ordered AgIn$_{0.5}$Ga$_{0.5}$S$_{2}$ (I$\bar{4}$), -2.4% [001] uniaxial strain / GLLB-SC / theoretical smallest direct gap: 1.715 eV
ordered Ga$_{0.75}$Al$_{0.25}$N (Cm), -1.5% [001] uniaxial strain / HSE06@PBE / theoretical smallest direct gap: 3.735 eV [observed: Ga0.75Al0.25N (alloy, P63mc): band gap 3.95 eV (film, 106 nm, 300 K, spectroscopic ellipsometry)]
AlScTa$_{2}$O$_{8}$ (P2) / PBE0 / theoretical smallest direct gap: 6.225 eV
ZrO2 (P42/nmc), -1.2% uniaxial strain along [001] / HSE06@PBE / theoretical smallest direct gap: 6.076 eV [observed: ZrO2 (tetragonal, P42/nmc): smallest direct gap 5.87 eV (film, nanostructure, 5 nm layers in Al2O3 nanolaminate, Al2O3 absorption subtracted, optical transmission and reflection)]
SrAl$_{2}$TiO$_{6}$ (P4/mmm) / HSE06 / theoretical smallest direct gap: 1.811 eV
PtMoTeO$_{8}$ (P3m1), lattice fixed to that of ZrMoTeO$_{8}$ / HSE06@PBE / theoretical smallest direct gap: 2.456 eV
rhombohedral perovskite BiAlO$_{3}$ / LDA / theoretical smallest direct gap: 2.964 eV
GaAlO$_{3}$ (Cm), under biaxial strain of -0.75% in the (001) plane / PBE+D4 / theoretical smallest direct gap: 3.393 eV [observed: GaAlO3 (alloy, R-3c): band gap 6.45 eV (film, XPS energy-loss onset)]
Ge$_{3}$SeTe$_{2}$ (C2/m), 1 GPa / HSE03 / theoretical smallest direct gap: 0.364 eV
MoSe$_{2}$, 2D sheet, lattice fixed to that of MoS$_{2}$ / PBE / theoretical smallest direct gap: 1.873 eV
CaCdZn$_{6}$S$_{8}$ (P$\bar{4}$2m) / r2SCAN / theoretical smallest direct gap: 2.361 eV
HgCd2S2Se (P3m1) / HSE06 / theoretical smallest direct gap: 1.148 eV
cubic GaN / r2SCAN+D4 / theoretical smallest direct gap: 2.195 eV [observed: band gap 3.24 eV (zincblende, 300 K, direct)]
ZrSi$_{7}$C$_{8}$ (P3m1) / PBE / theoretical smallest direct gap: 0.693 eV
K$_{4}$CdP$_{2}$ (R$\bar{3}$m) / PBEsol / theoretical smallest direct gap: 1.152 eV
ordered PbZr$_{0.5}$Hf$_{0.5}$O$_{3}$ (Fm$\bar{3}$m) / GW (G0W0 from PBE) / theoretical smallest direct gap: 2.496 eV